DFT results

formula & symmetry & case & functional & remark & result & experiment \\
\hline
Ta2Fe3Ga & P63/mmc & - & revTPSS & - & calculated band gap E$_{g}$ 0.00 eV & - \\
Na2Co5Si4O14 & P-1 & - & PBE+U & - & largest local magnetic moment (spin contribution) 2.740 μ_B & - \\
cubic AgMgTlZr & F$\bar{4}$3m, No. 216 & - & r2SCAN & - & V/N 20.7 Å³/atom & - \\
tetragonal Ba$_{2}$In$_{2}$MnO$_{6}$ & I4/mmm, No. 139 & - & PBEsol & - & calculated band gap E$_{g}$ 0.00 eV & - \\
rhombohedral Al$_{2}$C$_{3}$Ta$_{5}$ & R$\bar{3}$m, No. 166 & pressure: 16 GPa & SevenNet-l3i5 (machine-learned potential) & - & V/N 12.9 Å³/atom & - \\
cubic C$_{4}$HfZr$_{3}$ & P$\bar{4}$3m, No. 215 & - & PBE & - & V/N 16.3 Å³/atom & - \\
rhombohedral Fe$_{4}$GeSi$_{3}$ & R3, No. 146 & - & MACE-MPA-0 (machine-learned potential) & without LO-TO splitting & highest optical phonon frequency at Γ 368 cm^-1 & - \\
tetragonal Al$_{4}$CoNi$_{2}$Pt & I4/mmm, No. 139 & (001) in-plane biaxial strain of -1% & EAM (force field) & - & E$_{strained}$ − E$_{unstrained}$ 0.090 meV per atom; average in-plane stress (tensile positive) -0.110 GPa & - \\
tetragonal Ge$_{2}$HfO$_{6}$Zr & P4/mmm, No. 123 & - & r2SCAN & - & density 6.214 g/cc; average nearest-neighbor distance 2.204 angstrom; unit-cell parameter a 4.087 angstrom; unit-cell edge length c 8.176 angstrom; average Hf-site bond length (6 nearest neighbors) 2.038 angstrom & - \\
monoclinic HfO$_{8}$TiV$_{2}$ & Cm, No. 8 & - & PBEsol & - & V/N 12.2 Å³/atom & - \\
tetragonal NiP$_{4}$Si$_{3}$ & I$\bar{4}$2m, No. 121 & - & PBE & - & V/N 17.7 Å³/atom & volume = 17.22 Å³/atom (diffraction) \\
cubic Ni$_{4}$O$_{8}$SiTi & F$\bar{4}$3m, No. 216 & +1.6% axial strain in the [001] direction & HSE06 & - & largest local magnetic moment (spin contribution) 1.691 μ_B & - \\
tetragonal Ge$_{5}$OSe$_{4}$ & I4/mmm, No. 139 & - & PBEsol & - & density 5.759 g/cc; average nearest-neighbor distance 2.504 angstrom; unit-cell parameter a 3.861 angstrom; unit-cell edge length c 26.89 angstrom; mean distance between the Ge site and its first-shell neighbors 2.662 angstrom & - \\
tetragonal Co$_{2}$NiRuSi$_{8}$ & P4/mmm, No. 123 & - & SCAN & doubtful: it includes the strain energy of another functional's geometry & formation energy per atom -0.38 eV atom⁻¹ & - \\
FeCoSi4 & R-3m & at 15 GPa & PBEsol & - & V/N 11.9 Å³/atom & - \\
monoclinic AgAsCuS$_{3}$ & Cc, No. 9 & - & MACE-MPA-0 (machine-learned potential) & - & formation energy per atom -0.15 eV atom⁻¹ & - \\
wurtzite BN & - & - & GW (G0W0 from LDA) & - & calculated band gap E$_{g}$ 7.02 eV & BN (hexagonal, P63/mmc): band gap = 6.4 eV (approximate) \\
monoclinic GeN$_{4}$Si$_{2}$ & P2$_{1}$/m, No. 11 & - & rSCAN & - & m$_{h}$* (harmonic average over directions) 1.121 m_e & - \\
trigonal Hg$_{5}$Mg$_{3}$S$_{7}$Se & P3m1, No. 156 & - & PBEsol & - & density 5.764 g/cc; average nearest-neighbor distance 2.506 angstrom; unit-cell parameter a 4.144 angstrom; unit-cell edge length c 26.72 angstrom; average Hg-site bond length (4 nearest neighbors) 2.562 angstrom & - \\
orthorhombic NbO$_{8}$RuW$_{2}$ & Cmmm, No. 65 & - & MACE-MPA-0 (machine-learned potential) & doubtful: it relaxed to a cell whose proportions differ from the given one's by over 8% & G$_{VRH}$ 55.31 GPa; VRH-averaged elastic modulus E 150.4 GPa; ν (Hill average) 0.359; polycrystalline longitudinal sound velocity 5.632 km/s; polycrystalline transverse sound velocity 2.639 km/s; Debye temperature from elastic wave velocities 386.1 K & - \\
tetragonal AlNaSi & P4/nmm, No. 129 & (001) in-plane biaxial strain of +0.75% & PBEsol & without LO-TO splitting & highest optical phonon frequency at Γ 393 cm^-1 & - \\
orthorhombic Hg$_{3}$Pb$_{3}$Se$_{8}$Zn$_{2}$ & Cmm2, No. 35 & - & LDA & - & formation energy per atom -0.29 eV atom⁻¹ & - \\
tetragonal NNb$_{2}$Si & P4/mmm, No. 123 & - & PBEsol & without LO-TO splitting & highest optical phonon frequency at Γ 516 cm^-1 & - \\
cubic S$_{3}$W & Pm$\bar{3}$m, No. 221 & - & r2SCAN & - & average DOS within approximately ±0.2 eV of the Fermi level 0.601 states/eV per atom; average electron speed at the Fermi level 5.401 10⁵ m/s & - \\